[PBEsol] FeMn6Pd (space group Pmm2): cell parameter a = 2.505 Å, b lattice parameter = 7.997 Å, c-axis lattice parameter = 4.325 Å, volumetric mass density = 9.426 g/cm³, mean nearest-neighbor separation = 2.418 Å, average nearest-neighbor distance around Fe (CN = 12) = 2.498 Å
[PBEsol] Au8Zn2Sn (space group C2/m): cell parameter a = 14.67 Å, b lattice parameter = 4.000 Å, c-axis lattice parameter = 6.655 Å, volumetric mass density = 16.19 g/cm³, mean nearest-neighbor separation = 2.713 Å, conventional unit cell angle β = 106.5 °
[r2SCAN] Ti₂IrPdCu₂Al₂ (space group P-4m2, No. 115), iron substituting for palladium (FePd), substituted fraction x = 1/4: cell parameter a = 4.279 Å, c-axis lattice parameter = 6.066 Å, doped-site bond distance d_avg, averaged over the 8 nearest neighbours = 2.557 Å, ΔV_atom/V_atom = -1.322 %
[r2SCAN] Ge (space group R-3m, No. 166): cell parameter a = 3.734 Å, c-axis lattice parameter = 9.567 Å, volumetric mass density = 6.265 g/cm³, mean nearest-neighbor separation = 2.681 Å, average nearest-neighbor distance around Ge (CN = 3) = 2.681 Å [expt.: Ge (fcc, Fd-3m): density 5.32 g/cm³ (293 K)]
[r2SCAN] La₂Rh₃Ge (space group P6₃/mmc, No. 194): cell parameter a = 5.680 Å, c-axis lattice parameter = 8.168 Å
[r2SCAN] Rh7Co (space group Fm-3m), Ag substituting for Rh (next to 12 Rh), 1 in 28 (remark: not the ground state): cell parameter a = 7.582 Å, doped-site bond distance d_avg, averaged over the 12 nearest neighbours = 2.727 Å, ΔV_atom/V_atom = 0.851 %
[r2SCAN] LiCuAl₂Se₄ (space group I-42m, No. 121): cell parameter a = 5.513 Å, c-axis lattice parameter = 11.63 Å
[r2SCAN] CrNi₇ (space group Fm-3m, No. 225), silver substituting for nickel (AgNi) (next to 12 Ni), substituted fraction x = 1/28: cell parameter a = 7.063 Å, doped-site bond distance d_avg, averaged over the 12 nearest neighbours = 2.568 Å, ΔV_atom/V_atom = 2.037 %
[r2SCAN] Nb₅WC₃ (space group P3m1, No. 156): cell parameter a = 3.121 Å, c-axis lattice parameter = 14.74 Å
[r2SCAN] Mg₅Rh₆Cu (space group C2/m, No. 12), palladium substituting for rhodium (PdRh) (next to 2 Cu, 6 Mg and 6 Rh), substituted fraction x = 1/12: cell parameter a = 7.514 Å, b lattice parameter = 13.00 Å, c-axis lattice parameter = 4.336 Å, doped-site bond distance d_avg, averaged over the 14 nearest neighbours = 2.833 Å, ΔV_atom/V_atom = 0.351 %
[r2SCAN] rutile TiO2 (space group P42/mnm), Ca substituting for Ti, 1 in 16: cell parameter a = 4.630 Å, c-axis lattice parameter = 2.990 Å, doped-site bond distance d_avg, averaged over the 6 nearest neighbours = 2.218 Å, ΔV_atom/V_atom = 2.699 %
[r2SCAN] BaSr3Zr4O12 (space group Pm), Nb substituting for Zr (site 1 of 2), 1 in 8: cell parameter a = 5.830 Å, b lattice parameter = 8.255 Å, c-axis lattice parameter = 5.837 Å, doped-site bond distance d_avg, averaged over the 6 nearest neighbours = 2.036 Å, ΔV_atom/V_atom = -0.726 %
[r2SCAN] Co3Si (space group P63/mmc), Ru substituting for Si, 1 in 6: cell parameter a = 4.907 Å, c-axis lattice parameter = 3.934 Å, doped-site bond distance d_avg, averaged over the 12 nearest neighbours = 2.455 Å, ΔV_atom/V_atom = 1.278 %
[r2SCAN] MgY₂Ag (space group P4/mmm, No. 123): cell parameter a = 3.710 Å, c-axis lattice parameter = 7.455 Å, volumetric mass density = 5.016 g/cm³, mean nearest-neighbor separation = 3.187 Å, closest atom–atom distance = 3.155 Å
[r2SCAN] Hf₄O₅ (space group I4/m, No. 87): cell parameter a = 6.966 Å, c-axis lattice parameter = 4.365 Å, volumetric mass density = 12.45 g/cm³, mean nearest-neighbor separation = 2.154 Å, average nearest-neighbor distance around O (CN = 4) = 2.211 Å
[r2SCAN] InGa3P3Sb (space group Pmm2), Sn substituting for Sb, 1 in 4: cell parameter a = 3.944 Å, b lattice parameter = 8.193 Å, c-axis lattice parameter = 5.770 Å, doped-site bond distance d_avg, averaged over the 4 nearest neighbours = 2.663 Å, ΔV_atom/V_atom = -0.415 %
[r2SCAN] Ni₂Mo₃O₈ (space group P6₃mc, No. 186), aluminum substituting for nickel (AlNi) (4-fold site), substituted fraction x = 1/4: cell parameter a = 5.729 Å, c-axis lattice parameter = 9.778 Å, doped-site bond distance d_avg, averaged over the 4 nearest neighbours = 1.794 Å, ΔV_atom/V_atom = -1.246 %
[r2SCAN] Hf3Ge2 (space group P4/mbm), Be substituting for Ge, 1 in 12: cell parameter a = 7.106 Å, c-axis lattice parameter = 3.679 Å, doped-site bond distance d_avg, averaged over the 9 nearest neighbours = 2.721 Å, ΔV_atom/V_atom = -0.947 %
[PBEsol] L12 CoPt₃, niobium substituting for cobalt (NbCo), 11.1% Nb-doped: cell parameter a = 3.846 Å, doped-site bond distance d_avg, averaged over the 12 nearest neighbours = 2.735 Å, ΔV_atom/V_atom = 1.177 %
[r2SCAN] HfZrCuSi₄ (space group Cmcm, No. 63): cell parameter a = 3.675 Å, b lattice parameter = 32.77 Å, c-axis lattice parameter = 3.662 Å, volumetric mass density = 6.711 g/cm³, mean nearest-neighbor separation = 2.542 Å, closest atom–atom distance = 2.377 Å
[r2SCAN] Li₂MgCoF₆ (space group R3, No. 146): cell parameter a = 5.050 Å, c-axis lattice parameter = 13.70 Å
[HSE06] Sr-åkermanite (Sr2MgSi2O7) (space group P-421m): cell parameter a = 8.019 Å, c-axis lattice parameter = 5.177 Å [expt.: a = 8.011, c = 5.164 Å (295 K, powder XRD)]
[r2SCAN] BaZn₂AlGe (space group I4mm, No. 107): cell parameter a = 4.499 Å, c-axis lattice parameter = 10.87 Å, volumetric mass density = 5.552 g/cm³, mean nearest-neighbor separation = 2.792 Å, closest atom–atom distance = 2.631 Å
[PBEsol] Sn₂Si₃C₂Ge₃ (space group I-4m2, No. 119): cell parameter a = 3.747 Å, c-axis lattice parameter = 26.45 Å, volumetric mass density = 5.040 g/cm³, mean nearest-neighbor separation = 2.230 Å, closest atom–atom distance = 2.042 Å
[HSE06] Sr₃As₂ (space group Immm, No. 71): cell parameter a = 4.613 Å, b lattice parameter = 6.000 Å, c-axis lattice parameter = 14.60 Å, volumetric mass density = 3.392 g/cm³, mean nearest-neighbor separation = 3.107 Å, closest atom–atom distance = 3.093 Å
[r2SCAN] Sr₃Ag₈In₃ (space group C2/m, No. 12): cell parameter a = 10.93 Å, b lattice parameter = 14.23 Å, c-axis lattice parameter = 4.791 Å
[PBEsol] AuBiOSe (space group P2₁, No. 4), arsenic substituting for selenium (AsSe) (site 1 of 2), substituted fraction x = 1/8: cell parameter a = 5.630 Å, b lattice parameter = 5.679 Å, c-axis lattice parameter = 10.40 Å, doped-site bond distance d_avg, averaged over the 2 nearest neighbours = 2.481 Å, ΔV_atom/V_atom = -0.089 %
[PBEsol] YMnCrSi₂ (space group I-4m2, No. 119), lutetium substituting for yttrium (LuY), substituted fraction x = 1/5: cell parameter a = 3.853 Å, c-axis lattice parameter = 10.36 Å, doped-site bond distance d_avg, averaged over the 16 nearest neighbours = 3.097 Å, ΔV_atom/V_atom = -0.805 %
[PBEsol] FePO₄ (space group C2, No. 5), arsenic substituting for phosphorus (AsP), substituted fraction x = 1/4: cell parameter a = 7.357 Å, b lattice parameter = 7.713 Å, c-axis lattice parameter = 5.203 Å, doped-site bond distance d_avg, averaged over the 4 nearest neighbours = 1.696 Å, ΔV_atom/V_atom = 1.412 %
[r²SCAN+D3(BJ)] 2H-TaSe₂, calcium substituting for tantalum (CaTa), substituted fraction x = 1/8: cell parameter a = 3.513 Å, c-axis lattice parameter = 12.91 Å, doped-site bond distance d_avg, averaged over the 6 nearest neighbours = 2.764 Å, ΔV_atom/V_atom = 3.444 %
[r2SCAN] Mn5Si3-type Zr5Si3 (space group P63/mcm), Pt substituting for Si, 1 in 12: cell parameter a = 8.002 Å, c-axis lattice parameter = 5.595 Å, doped-site bond distance d_avg, averaged over the 11 nearest neighbours = 2.947 Å, ΔV_atom/V_atom = 0.537 %
[r2SCAN] PdAu7 (space group Fm-3m), Ag substituting for Au (next to 12 Au), 3.57% Ag: cell parameter a = 8.184 Å, doped-site bond distance d_avg, averaged over the 12 nearest neighbours = 2.887 Å, ΔV_atom/V_atom = -0.212 %